Simulation summary

Au1 Cu2 Ge1 Te4 in Aem2 | GGA-PBEsol | average volume per atom 27 Å³/atom
S1 Zr1 in P4/nmm | PET-MAD-S 1.6 (machine-learned potential) (remark: doubtful: it relaxed to a cell whose proportions differ from the given one's by over 8%) | average volume per atom 19 Å³/atom [expt.: volume = 19.88 Å³/atom (diffraction)]
Al1 Ga1 S1 Se1 Te1 in P1, -1% biaxial strain in the (100) plane | GGA-PBEsol | average volume per atom 26 Å³/atom
Al1 Au1 W2 in I4/mmm | LDA | average volume per atom 15 Å³/atom
NiAs-type IrSn | LDA | average volume per atom 19 Å³/atom [expt.: volume = 19.05 Å³/atom (diffraction)]
B2 Ba2 Co1 O6 in R3̄m, +1.2% biaxial strain in the (0001) plane | GGA-PBEsol | average volume per atom 12 Å³/atom
Ag1 Ba1 Ge1 Na1 S4 in I4̄ | HSE06 | average volume per atom 25 Å³/atom
Al2 Ni1 S4 in C2/m | GGA-PBEsol (remark: not the ground state; doubtful) | average volume per atom 16 Å³/atom
C₈H₈OS₂ in P1̄, +1.5% biaxial strain in the (001) plane | HSE06+D3(BJ) | average volume per atom 11 Å³/atom [expt.: unstrained C8H8OS2 (P-1): volume = 10.56 Å³/atom (123 K, diffraction)]
C₁₂H₁₆NiO₂S₈ in P1̄, at 4 GPa | rVV10 | average volume per atom 10 Å³/atom [expt.: C12H16NiO2S8 (P-1) at ambient pressure: volume = 12.35 Å³/atom (150 K, diffraction)]
Bi1 O2 Sr2 Te3 Y1 in Cm, -2.4% biaxial strain in the (001) plane | r²SCAN | average volume per atom 27 Å³/atom
CoNi5Ir in I4mm | GGA-PBEsol | average volume per atom 11 Å³/atom
Pb2 S1 Te1 in P2/m | r²SCAN | average volume per atom 31 Å³/atom
NiAs-type VS | r²SCAN+rVV10 | average volume per atom 13 Å³/atom [expt.: volume = 14.21 Å³/atom (diffraction)]
Ga3 In2 P4 Sb1 in Cm, -1.2% uniaxial strain along [010] | PET-OMat-S (machine-learned potential) | average volume per atom 24 Å³/atom
Na2O in I41/amd | GGA-PBEsol | average volume per atom 15 Å³/atom [expt.: Na2O (Fm-3m): volume = 14.25 Å³/atom (diffraction)]
C2 N3 Ti5 in Immm, +1.5% biaxial strain in the (001) plane | SevenNet-0 (machine-learned potential) | average volume per atom 10 Å³/atom
Au2 Sb1 Tl1 in P4/mmm | GGA-PBEsol | average volume per atom 23 Å³/atom
CO2 in C2/c | rVV10 | average volume per atom 15 Å³/atom [expt.: CO2 (Pa-3): volume = 14.82 Å³/atom (150 K, diffraction)]
YGeSi in Cmcm | MACE-MPA-0 (machine-learned potential) | average volume per atom 21 Å³/atom
zircon-type ScPO4 in I41/amd | MACE-MPA-0 (machine-learned potential) | average volume per atom 11 Å³/atom [expt.: volume = 10.50 Å³/atom (diffraction)]
Ge4 Ni3 Pt3 in Cm, at 10 GPa | MACE-MPA-0 (machine-learned potential) | average volume per atom 14 Å³/atom
Ge3 Se1 Te2 in Pmmn, -1.2% uniaxial strain along [100] | PET-OMat-S (machine-learned potential) | average volume per atom 26 Å³/atom
Al2 Ge1 S1 in I4̄2d, at 6 GPa | optB88-vdW | average volume per atom 21 Å³/atom